With rev-vdW-DF2, we obtain for rhombohedral CrCl3 a V/N of 21.8 Å³ per atom. In experiments on CrCl3 (P3212), the volume is 22.60 Å³/atom (diffraction).
Calculations on orthorhombic SeO2 (space group Pmc21) (-0.75% (100) biaxial strain) with HSE06+D3 yield a V/N of 14.6 Å³ per atom. In the lab, unstrained SeO2 (P42/mbc) shows a volume of 14.65 Å³/atom (173 K, diffraction).